r²SCAN run on ordered InP0.4As0.6 (C2) finished: calculated min. direct gap = 0.448 eV [measured: InP0.4As0.6 (alloy, F-43m): band gap 0.79 eV (film, 77 K, photoluminescence)]
HSE12 run on (11-20) HgSnS surface (P3m1), 9.9 Å slab finished: calculated min. direct gap = 1.825 eV